Simulation summary

NbLa₂KO₆ (space group #12) was studied in PET-MAD-S 1.6 (machine-learned potential), where its lowest optical phonon at the zone centre (negative if imaginary) equals 92.65 cm⁻¹.
Within hybrid DFT (HSE06), CuZrSi₂ (space group #129) is found to have a lowest optical phonon at the zone centre (negative if imaginary) of 144.0 cm⁻¹.
V₄Si₃GeS₄ (space group #121) was studied in rVV10, where its lowest optical phonon at the zone centre (negative if imaginary) equals 101.9 cm⁻¹.
Within MACE-MPA-0 (machine-learned potential), Zr₂HfO₆ (space group #8) is found to have a lowest optical phonon at the zone centre (negative if imaginary) of 102.2 cm⁻¹.
Al₉CuMo₂ (space group #149) was studied in DFT-PBEsol, where its lowest optical phonon at the zone centre (negative if imaginary) equals 107.7 cm⁻¹.
Within DFT (r2SCAN), Hf₂TiZrO₈ (space group #21) is found to have a lowest optical phonon at the zone centre (negative if imaginary) of 99.05 cm⁻¹, a mean lattice thermal conductivity at 300 K of 8.742 W/(m K) and a mean lattice thermal conductivity at 300 K with a single isotope of each element of 8.777 W/(m K).
NbTa₂AsP₂ (space group #38) (-3% uniaxial deformation along [001], cell otherwise fixed) was studied in MACE-MPA-0 (machine-learned potential), where its lowest optical phonon at the zone centre (negative if imaginary) equals 110.4 cm⁻¹.
Y₄AsP₂Se (space group #10) ((001) plane strained biaxially by -0.75%) was studied in PET-OMat-S (machine-learned potential), where its lowest optical phonon at the zone centre (negative if imaginary) equals 98.50 cm⁻¹.
Sc3PS2 (space group Immm) was studied in DFT (r2SCAN), where its lowest optical phonon at the zone centre (negative if imaginary) equals 152.0 cm⁻¹.
Within DFT (r2SCAN), Al₃Ru₂ (space group #139) (sheared by +3.38% between the [100] and [001] axes) is found to have a lowest optical phonon at the zone centre (negative if imaginary) of 146.4 cm⁻¹.
Within DFT-PBEsol, CuLaS₂ (space group #156) (sheared by +0.75% between the [0001] and [1-100] axes) is found to have a lowest optical phonon at the zone centre (negative if imaginary) of 73.20 cm⁻¹.
BaHOCl (space group P63mc) was studied in r2SCAN+D3(BJ), where its lowest optical phonon at the zone centre (negative if imaginary) equals 30.71 cm⁻¹, its mean electronic relative permittivity equals 2.674, its long-wavelength refractive index (mean over directions) equals 1.635 and its birefringence (extraordinary less ordinary index) equals -0.021.
Within PET-OMAD-S+D3(BJ) (machine-learned potential), ZnO is found to have a lowest optical phonon at the zone centre (negative if imaginary) of 82.71 cm⁻¹, a mean lattice thermal conductivity at 300 K of 41.76 W/(m K), a lattice thermal conductivity across the c axis at 300 K of 37.67 W/(m K), a lattice thermal conductivity along the c axis at 300 K of 49.94 W/(m K) and a mean lattice thermal conductivity at 300 K with a single isotope of each element of 46.37 W/(m K). Experimentally, it has a thermal conductivity of 54 W/(m K) (300 K, handbook value), a thermal conductivity of 60 W/(m K) (wurtzite, in the basal plane) and a thermal conductivity of 54 W/(m K) (single crystal, along c, 300 K).
Within DFT-PBEsol, Zn₃Ir₂ (space group #166) is found to have a lowest optical phonon at the zone centre (negative if imaginary) of 66.48 cm⁻¹.
Within DFT-PBEsol, V2TiSiC4 (space group P3m1) (+0.75% uniaxial strain along [0001]) is found to have a lowest optical phonon at the zone centre (negative if imaginary) of 92.74 cm⁻¹.
Within DFT (LDA), AlCu₂Pt (space group #216) is found to have a lowest optical phonon at the zone centre (negative if imaginary) of 133.1 cm⁻¹.
Within PET-OMat-S (machine-learned potential), cubic perovskite CaFeO3 (space group Pm-3m) is found to have a lowest optical phonon at the zone centre (negative if imaginary) of 85.64 cm⁻¹.
Within DFT (r2SCAN), CsSeO₄ (space group #2) is found to have a lowest optical phonon at the zone centre (negative if imaginary) of 40.19 cm⁻¹, a mean electronic relative permittivity of 2.513 and a long-wavelength refractive index (mean over directions) of 1.585.
MoW₄Nb (space group #12) (pressure: 2 GPa) was studied in DFT-PBEsol, where its lowest optical phonon at the zone centre (negative if imaginary) equals 150.8 cm⁻¹.
Within DFT (r2SCAN), MoNb₂Hf (space group #123) (sheared by +3% between the [001] and [100] axes) is found to have a lowest optical phonon at the zone centre (negative if imaginary) of 103.8 cm⁻¹.
AlCuSe₂ (space group #84) ((001) plane strained biaxially by +1.5%) was studied in MACE-MPA-0 (machine-learned potential), where its lowest optical phonon at the zone centre (negative if imaginary) equals 12.35 cm⁻¹.
Within DFT-PBEsol, Sr2Co2OSe2F2 (space group I4/mmm) (at 12 GPa) is found to have a lowest optical phonon at the zone centre (negative if imaginary) of 115.0 cm⁻¹.
SnBa₃S₄ (space group #25) was studied in DFT (r2SCAN), where its lowest optical phonon at the zone centre (negative if imaginary) equals 32.06 cm⁻¹.
Within hybrid DFT (HSE06), D03-ordered AlFe₃ is found to have a lowest optical phonon at the zone centre (negative if imaginary) of 175.1 cm⁻¹.